- Li2BaCrO4 [I-42m], on the lattice of Li2SrCrO4: DFT (PBEsol) C$_{44}$ 13.38 GPa, maximum local spin moment 1.513 μB, ν$_H$ 0.394, longitudinal sound velocity v$_l$ (polycrystalline) 5.907 km s⁻¹, transverse acoustic velocity v$_T$ in polycrystalline form 2.468 km s⁻¹, elastic Debye temperature θ$_D$ 367.8 K
- K$_2$GeI$_4$ [I4/mmm]: r2SCAN meta-GGA ΔH$_f$ -1.19 eV atom⁻¹
- Nb$_5$Te$_2$ [I4/mmm], (001) in-plane biaxial strain of +1%: r²SCAN+D3(BJ) atomic volume 21.1 Å^3/atom
- Pt3ZrO [Pm-3m]: vdW-DF2 atomic volume 17.7 Å^3/atom
- C$_{11}$H$_{12}$FAtN$_4$O$_3$ [P1]: HSE06+D3 calculated E$_g$ (direct) 4.051 eV, directionally averaged hole effective mass (harmonic mean) 2.450 m_0
- ScCr$_2$AlO$_6$ [R3]: PBEsol+U total magnetic moment per atom 0.60 μB per atom
- Ni$_3$Ag$_3$Ga$_2$ [Pmmm]: DFT (PBEsol) ΔH$_f$ -0.07 eV atom⁻¹
- PtTeSe [P$\bar{3}$m1]: HSE06 hybrid DFT N(E) within ~0.4 eV of E$_F$ 0.243 states/eV per atom
- Bi2Te3-type In2Te3 [R-3m], at 1 GPa: r²SCAN+D3(BJ) atomic volume 30.0 Å^3/atom; vs expt.: In2Te3 (F-43m) at ambient pressure: volume = 35.18 Å³/atom (diffraction)
- La$_4$Zn$_2$In [R$\bar{3}$m]: SG4 ΔH$_f$ -0.23 eV atom⁻¹
- RaTiF$_6$ [R$\bar{3}$m]: DFT (PBEsol) electron band mass 4.50 m_0
- ordered MgSe$_{0.5}$S$_{0.5}$ [P$\bar{4}$m2], -1% [100] uniaxial strain: HSE06 hybrid DFT calculated E$_g$ (direct) 3.801 eV, strain energy 0.429 meV/atom, stress along the uniaxial loading direction (positive for tension) -0.554 GPa
- K$_7$Au$_5$Sb$_4$O$_{16}$ [P2]: r2SCAN meta-GGA directionally averaged hole effective mass (harmonic mean) 2.406 m_0
- Cd$_2$GeSe$_4$ [I$\bar{4}$]: DFT (PBEsol) ΔH$_f$ -0.43 eV atom⁻¹
- C$_{16}$H$_4$Br$_4$N$_4$ [P$\bar{1}$], (100) in-plane biaxial strain of +3.6%: r²SCAN+D4 calculated electronic band gap 1.74 eV
- PuNi$_5$ [P6/mmm]: MACE-MPA-0 (machine-learned potential) atomic volume 13.7 Å^3/atom; vs expt.: volume = 13.62 Å³/atom (diffraction)